Simulation summary

Cr1 Cu1 Se1 Te1 (#156), -0.8% [0001] uniaxial strain
functional: DFT (LDA)
density of states within about 0.2 eV of the Fermi level: 0.255 states/eV per atom
mean Fermi velocity: 3.500 10⁵ m/s
spin polarisation near the Fermi level: 65.32 %
largest spin moment on one atom: 3.212 μB

ordered Ba$_{0.5}$Ca$_{0.5}$TiO$_{3}$ (#123), +4.5% isotropic strain within the (001) plane
functional: DFT-PBEsol
strain normal to the (001) plane: -2.380 %

Ba2 Eu1 Si6 (#164)
functional: PET-OMat-S (machine-learned potential)
volume: 24.0 Å³/atom

Ba2 O6 Sn1 Zr1 (#123), at the lattice parameters of Pb$_{2}$ZrSnO$_{6}$
functional: mBJ
hole mass (harmonic mean over directions): 1.775 m_e

ordered Ba$_{0.75}$Ca$_{0.25}$Br$_{2}$ (#221)
functional: PET-MAD-S 1.6+D3(BJ) (machine-learned potential)
bulk modulus: 30 GPa

ordered LiTa$_{0.5}$Nb$_{0.5}$O$_{3}$ (#225)
functional: DFT-PBEsol
remark: doubtful
hole mass (harmonic mean over directions): 1.623 m_e

CsCl-type VFe
functional: DFT-r2SCAN
remark: doubtful
volume: 12.6 Å³/atom
expt.: volume = 12.32 Å³/atom (diffraction)

ordered Ge$_{0.25}$Si$_{0.75}$O$_{2}$ (#143)
functional: PBE0
calculated band gap: 7.48 eV

Sn3Se2Te (P-3m1)
functional: DFT-PBE
lowest optical phonon at the zone centre (negative if imaginary): -40.00 cm⁻¹

ordered Zr$_{0.5}$Hf$_{0.5}$O$_{2}$ (#115), -1% isotropic strain within the (001) plane
functional: AM05
volume: 10.9 Å³/atom

half-Heusler ScNiSb (#216)
functional: DFT (LDA)
remark: doubtful: the gap is so narrow that the bands may be inverted
hole mass (harmonic mean over directions): 0.364 m_e

Cd1 S3 Se3 Zn5 (#156)
functional: Stillinger-Weber (force field)
remark: without LO-TO splitting
top optical phonon: 439 cm-1

Co1 Pd1 Si1 (#189), in the ferromagnetic phase
functional: DFT-PBEsol
density of states within about 0.4 eV of the Fermi level: 0.815 states/eV per atom
spin polarisation near the Fermi level: -28.88 %
largest spin moment on one atom: 0.423 μB

CaIrO3 (Cmcm), -0.8% biaxial strain in the (001) plane
functional: DFT-PBE
net moment: 0.00 μB/atom
expt.: unstrained CaIrO3 (Cmcm): saturation moment per atom = 0.008 μB (polycrystal, 5 K, SQUID magnetometry)

SnGe4SSe4 (C2/m), +1% biaxial strain in the (001) plane
functional: DFT-PBEsol
volume: 22.2 Å³/atom

BN, sheet
functional: SCAN
calculated band gap: 5.21 eV

Cd3 Os4 Si3 (#12)
functional: revTPSS
remark: doubtful: the average over energy may be far from the value at the Fermi level itself, and can even change the other way
density of states within about 0.2 eV of the Fermi level: 0.695 states/eV per atom

SnGePb4 (P3m1)
functional: DFT-r2SCAN
density of states within about 0.2 eV of the Fermi level: 0.200 states/eV per atom

Al1 Mn2 V1 (#131)
functional: MACE-MPA-0 (machine-learned potential)
shear modulus (Hill average): 106.0 GPa
Young's modulus (Hill average): 264.1 GPa
highest zone-centre vibration of the computed cell: 343.9 cm⁻¹
energy relative to the Fm-3m order: 32.69 meV/atom
Poisson's ratio (Hill average): 0.245
longitudinal speed of sound in a polycrystal: 7.056 km/s

ordered Hf$_{0.5}$Ti$_{0.5}$O$_{2}$ (#119), +0.8% isotropic strain within the (001) plane
functional: DFT (LDA)
volume: 12.4 Å³/atom

KNiTiF7 (Cmcm)
functional: PBE+U
energy of formation: -3.18 eV/atom

Al6 As1 N3 P2 (#157)
functional: PET-OMat-S (machine-learned potential)
remark: without LO-TO splitting
top optical phonon: 639 cm-1

Cu3 Mg1 S4 (#99), external pressure of 16 GPa
functional: PBE+D3(BJ)
density of states within about 0.2 eV of the Fermi level: 0.303 states/eV per atom

Mo3 Nb3 W1 (#160), +3% isotropic strain within the (0001) plane
functional: DFT (LDA)
density of states within about 0.2 eV of the Fermi level: 0.794 states/eV per atom

Cl2 In1 Li1 (#166), external pressure of 9 GPa
functional: revPBE+D3
volume: 18.4 Å³/atom

HfGeO4 (Cmmm)
functional: DFT-PBE
calculated smallest direct gap: 1.703 eV

In1 O3 Sc1 (#194)
functional: DFT-PBEsol
mean electron mass: 0.29 m_e

TlVC2 (R3m)
functional: PET-OMat-S (machine-learned potential)
volume: 14.8 Å³/atom

alpha-quartz silica (#154)
functional: DFT-PBEsol
volume: 12.8 Å³/atom
expt.: volume = 12.56 Å³/atom (diffraction)

ordered Ta$_{0.5}$Nb$_{0.5}$C (#174), at the lattice parameters of TaNbN$_{2}$
functional: DFT-PBEsol
density of states within about 0.4 eV of the Fermi level: 0.571 states/eV per atom

rock-salt strontium sulfide
functional: HSE06@PBE
calculated smallest direct gap: 4.076 eV
expt.: smallest direct gap = 4.83 eV (NaCl type, single crystal, 2 K, direct gap at X point)

Co1 Li2 Mn1 P2 (#115), -1% isotropic strain within the (001) plane
functional: r2SCAN+rVV10
density of states within about 0.2 eV of the Fermi level: 0.499 states/eV per atom
energy relative to the unstrained cell: 1.774 meV/atom
mean in-plane stress, positive in tension: -2.199 GPa